Q: What does MACE-MPA-0 (machine-learned potential) give for γ-titanium monohydride (P4₂/mmc) (+2.4% equibiaxial strain in (001), other strain components zero) (remark: without LO-TO splitting)?
A: The ω_max(Γ) is 1345 cm^-1.

Task: estimate the rev-vdW-DF2 result for ScGe₂SbTe₅ (P3m1) (+1.5% equibiaxial strain in (0001)).
Answer: cell length a 4.277 Å, c-axis length 16.85 Å, density 5.907 g/cc, nearest-neighbor distance averaged over all atoms 2.947 Å, shortest Ge nearest-neighbour distance 2.926 Å and maximum first-shell bond length around germanium 3.119 Å

Q: What does PET-OMAD-S (machine-learned potential) give for InGa₂Al₂Sb₅ (Cm) (remark: without LO-TO splitting)?
A: The ω_max(Γ) is 310 cm^-1.

Q: What does RPBE give for Sc₄Ir₇Co (C2/m)?
A: The electronic DOS in a window of about ±0.4 eV centered on the Fermi energy is 0.834 states/eV per atom.

Q: What does DFT-PBE give for K₂AgGaF₆ (Fm-3m)?
A: The calculated band gap is 2.1 eV.

Q: What does MACE-MPA-0 (machine-learned potential) give for YSiGeNbS₈ (I-4m2) (remark: without LO-TO splitting)?
A: The ω_max(Γ) is 515 cm^-1.

Task: estimate the DFT-PBE result for vanadium dioxide (P2₁/c).
Answer: average V-site bond length (7 nearest neighbors) 2.004 Å

Task: estimate the r2SCAN+rVV10 result for B₆P₅N (Cm) ([100]–[010] shear strain: +3%).
Answer: hole effective mass (harmonic mean over directions) 0.302 mₑ

Q: What does DFT-r2SCAN give for HfZrO4 (P-4m2)?
A: The volume is 11 Å^3/atom.

Q: What does DFT-PBE give for TaVS₅ (Pm) (at 0.5 GPa)?
A: The electronic DOS in a window of about ±0.2 eV centered on the Fermi energy is 0.598 states/eV per atom and the spin polarization near the Fermi level is 31.56 %.

Task: estimate the DFT-r2SCAN result for Mg₅ZnSe₆ (Cmmm) (remark: doubtful).
Answer: me* 0.27 mₑ

Q: What does DFT-PBEsol give for diamond-cubic Ge (Fd-3m)?
A: The volume is 23 Å^3/atom.
Experimentally, it has a volume of 22.64 Å³/atom (298 K, diffraction).

Q: What does DFT-PBE give for Mg4CePtAg2 (R-3m)?
A: The magnetic moment per atom is 0.1 Bohr magnetons per atom.

Task: estimate the DFT-PBE result for CsCl-type CuZr (remark: doubtful: it includes the strain energy of another functional's geometry).
Answer: E − E(Cm) 24.71 meV atom⁻¹

Q: What does DFT (LDA) give for NbWS₂Te₂ (P3m1)?
A: The calculated band gap is 0.0 eV.

Task: estimate the DFT-PBE result for Y₃Mn₆NiC₂ (P6₃/mmc).
Answer: volume 14 Å^3/atom

Q: What does MACE-MPA-0 (machine-learned potential) give for Ag₂InGaS₄ (Ama2)?
A: The enthalpy of formation is -0.4 eV atom⁻¹.

Q: What does DFT-PBE give for Y₂Co₁₁Ni₆ (R-3m)?
A: The magnetic moment per atom is 1.0 Bohr magnetons per atom.

Task: estimate the SevenNet-l3i5 (machine-learned potential) result for LaTaO₂Se₂ (R-3m).
Answer: elastic stiffness c44 40.83 GPa, Poisson's ratio (Hill) 0.366, polycrystalline P-wave velocity 4.612 km s⁻¹, transverse elastic wave velocity in the polycrystal 2.119 km s⁻¹ and θD^el 266.6 K

Q: What does PBE+D3(BJ) give for VW2MoS8 (P3m1) (at 0.5 GPa)?
A: The ΔV/V0 is -0.964 %.

Q: What does DFT-PBEsol give for a sheet of Nb2MoReSeS7 (+1.5% biaxial strain in its plane)?
A: The electronic DOS in a window of about ±0.2 eV centered on the Fermi energy is 0.271 states/eV per atom, the elastic strain energy is 6.094 meV atom⁻¹ and the mean normal membrane stress (tension positive) is 2.185 N/m.

Task: estimate the DFT-PBEsol result for ZrSiC₂ (P4/mmm).
Answer: electronic DOS in a window of about ±0.2 eV centered on the Fermi energy 0.206 states/eV per atom, average electron speed at the Fermi level 6.965 10⁵ m/s, G_VRH 133.7 GPa, E_Hill 329.4 GPa, elastic stiffness c11 477.4 GPa and elastic stiffness c12 62.16 GPa

Task: estimate the HSE06@PBE result for a two-dimensional (2D) nanosheet of zirconium diselenide.
Answer: valence band maximum below the vacuum level 6.8 eV

Q: What does DFT-r2SCAN give for In₄PAs₂Sb (Aem2)?
A: The calculated band gap is 0.0 eV.